First-principles data

When B2 Ga2 P3 Sb1 (R3m, no. 160) ((0001) plane strained biaxially by +1.5%) is calculated with HSE06 hybrid DFT, the a is 3.712 Å, the lattice constant c is 36.05 Å, the ρ_calc is 4.352 g/cm3, the average distance from each atom to its closest neighbor is 2.127 Å, the minimum first-shell distance around Ga is 2.310 Å and the distance from Ga to its farthest first-shell neighbor is 2.349 Å.
We ran rVV10 on O1 Si1 Sr3 (Imma, no. 74) (remark: doubtful: the gap is so narrow that the bands may be crossed or inverted) and found that its calculated direct band gap is 0.104 eV. As measured, O1 Si1 Sr3 (Pnma) has an optical gap of 0.84 eV (from a Tauc plot for a direct gap, at room temperature, by diffuse reflectance, on a pressed powder).